Simulation summary

## TaNO (I41md)
r2SCAN results
lowest zone-center optical phonon frequency (negative if imaginary): 101.1 cm⁻¹

## chalcostibite CuSbS₂ (Pnma, orthorhombic), under 2 GPa
r2SCAN results
lowest zone-center optical phonon frequency (negative if imaginary): 32.50 cm⁻¹
average lattice thermal conductivity at 300 K: 3.699 W m-1 K-1
mean κ_lat of the monoisotopic crystal at T = 300 K: 3.712 W m-1 K-1
measured: CuSbS2 (Pnma) at ambient pressure: thermal conductivity 1.5 W/(m K) (300 K)

## Y₂LuAlO (P4/mmm, tetragonal)
PBEsol results
lowest zone-center optical phonon frequency (negative if imaginary): 118.9 cm⁻¹

## MgY2O4 (Cmce)
SevenNet-0 (machine-learned potential) results
lowest zone-center optical phonon frequency (negative if imaginary): -140.6 cm⁻¹

## ordered Cd₀.₇₅Zn₀.₂₅S₀.₂₅Te₀.₇₅ (R3m, rhombohedral)
r2SCAN results
lowest zone-center optical phonon frequency (negative if imaginary): 25.03 cm⁻¹

## Mg2Cd2HgTe5 (Imm2), -1.6% biaxial strain in the (100) plane
r2SCAN results
lowest zone-center optical phonon frequency (negative if imaginary): 22.20 cm⁻¹
average high-frequency dielectric constant: 6.978
static refractive index n(0) averaged over directions: 2.642

## YPd₅Ge (P4/mmm, tetragonal)
PBEsol results
lowest zone-center optical phonon frequency (negative if imaginary): 99.27 cm⁻¹
phonon-limited basal-plane resistivity at 300 K: 5.913 micro-ohm cm
phonon-limited resistivity along the c axis at 300 K: 6.680 micro-ohm cm
λ: 0.075
mean free path of electrons at 300 K: 46.26 nm

## CaNiLiGa (R3m), on the lattice of SrNiLiGa
PBEsol results
lowest zone-center optical phonon frequency (negative if imaginary): 113.6 cm⁻¹

## LaH₂Br (R3̄m, rhombohedral)
PET-MAD-S 1.6+D3(BJ) (machine-learned potential) results
lowest zone-center optical phonon frequency (negative if imaginary): 42.21 cm⁻¹

## Sc₂RuIn (P4/mmm, tetragonal)
r2SCAN results
lowest zone-center optical phonon frequency (negative if imaginary): 110.2 cm⁻¹

## A15 V₃Au (Pm3̄n, cubic), (001) in-plane biaxial strain of +2.4%
MACE-MPA-0 (machine-learned potential) results
lowest zone-center optical phonon frequency (negative if imaginary): 68.90 cm⁻¹

## HgO (P6₃mc, hexagonal)
r2SCAN results
lowest zone-center optical phonon frequency (negative if imaginary): 40.59 cm⁻¹

## CsLaIn₂I₆ (R3, rhombohedral), (0001) in-plane biaxial strain of -0.8%
PBEsol results
lowest zone-center optical phonon frequency (negative if imaginary): 19.36 cm⁻¹
average high-frequency dielectric constant: 4.758
static refractive index n(0) averaged over directions: 2.181

## Ga₄N₂PAs (P4̄2m, tetragonal)
r2SCAN results
lowest zone-center optical phonon frequency (negative if imaginary): 118.1 cm⁻¹
average lattice thermal conductivity at 300 K: 27.20 W m-1 K-1
lattice thermal conductivity perpendicular to the c axis at 300 K: 26.80 W m-1 K-1
c-axis lattice thermal conductivity at 300 K: 28.01 W m-1 K-1
mean κ_lat of the monoisotopic crystal at T = 300 K: 27.71 W m-1 K-1

## K2TlPO4 (I-42m)
r2SCAN results
lowest zone-center optical phonon frequency (negative if imaginary): -80.26 cm⁻¹

## ordered Ta₀.₇₅Nb₀.₂₅CoGe (P4̄3m, cubic)
MACE-MPA-0+D3(BJ) (machine-learned potential) results
lowest zone-center optical phonon frequency (negative if imaginary): 102.2 cm⁻¹

## tetragonal KN₃
PBEsol results
lowest zone-center optical phonon frequency (negative if imaginary): 93.15 cm⁻¹
average high-frequency dielectric constant: 2.602
static refractive index n(0) averaged over directions: 1.613
birefringence Δn (ne − no): -0.238
measured: electronic permittivity 2.3, size of the birefringence 0.14 (at 589 nm, approximate value)

## IrPdO₄ (Cmmm, orthorhombic), +2.25% (001) biaxial strain, out-of-plane dimension fixed
SevenNet-0 (machine-learned potential) results
lowest zone-center optical phonon frequency (negative if imaginary): 127.2 cm⁻¹

## CoNiCu4 (P4/mmm)
PBEsol results
lowest zone-center optical phonon frequency (negative if imaginary): 94.08 cm⁻¹

## TaRh₂B₄ (Immm, orthorhombic), under uniaxial strain of +1.5% in the [001] direction
r2SCAN results
lowest zone-center optical phonon frequency (negative if imaginary): 112.5 cm⁻¹

## NbNiIrPt (Pmmm, orthorhombic)
AM05 results
lowest zone-center optical phonon frequency (negative if imaginary): 82.80 cm⁻¹

## BaSr₂Tl₄O₉ (R32, rhombohedral)
MACE-MPA-0+D3(BJ) (machine-learned potential) results
lowest zone-center optical phonon frequency (negative if imaginary): -55.74 cm⁻¹

## ZrHf₂Ru (P4mm, tetragonal)
PET-OMAD-S (machine-learned potential) results
lowest zone-center optical phonon frequency (negative if imaginary): 97.50 cm⁻¹

## BaNi₃ (R3̄m, rhombohedral), under uniaxial strain of +2% in the [0001] direction
r2SCAN results
lowest zone-center optical phonon frequency (negative if imaginary): 44.49 cm⁻¹

## post-perovskite MgGeO3 (Cmcm), +1% biaxial strain in the (010) plane
r2SCAN results
lowest zone-center optical phonon frequency (negative if imaginary): 116.6 cm⁻¹
average high-frequency dielectric constant: 3.688
static refractive index n(0) averaged over directions: 1.921
measured: unstrained MgGeO3 (phase not stated): refractive index 1.741 (at 589 nm, least principal value)

## CuAgGeS₂Te (Cm, monoclinic), (010) in-plane biaxial strain of +1.5%
PBEsol results
lowest zone-center optical phonon frequency (negative if imaginary): 42.82 cm⁻¹

## SnTiGe₂Te₂ (P4mm, tetragonal), under uniaxial strain of -1.2% in the [001] direction
PBEsol results
lowest zone-center optical phonon frequency (negative if imaginary): 41.13 cm⁻¹

## La2Ni3Ge (P-6m2)
HISS+SOC results
lowest zone-center optical phonon frequency (negative if imaginary): 71.36 cm⁻¹

## Sr₂MnTeO₆ (I4/m, tetragonal)
PET-OMat-S (machine-learned potential) results
remark: not the ground state
lowest zone-center optical phonon frequency (negative if imaginary): -59.91 cm⁻¹

## Ba₅Ta₄O₁₅ (P3̄m1, trigonal)
r2SCAN results
lowest zone-center optical phonon frequency (negative if imaginary): 66.38 cm⁻¹

## wurtzite InP (P6₃mc, hexagonal), [112̄0], [0001] shear strain component = +4.5%
PET-OMAD-S (machine-learned potential) results
lowest zone-center optical phonon frequency (negative if imaginary): 50.19 cm⁻¹

## GeTiO₄ (Cc, monoclinic)
r2SCAN results
lowest zone-center optical phonon frequency (negative if imaginary): 20.97 cm⁻¹
average high-frequency dielectric constant: 2.655
static refractive index n(0) averaged over directions: 1.630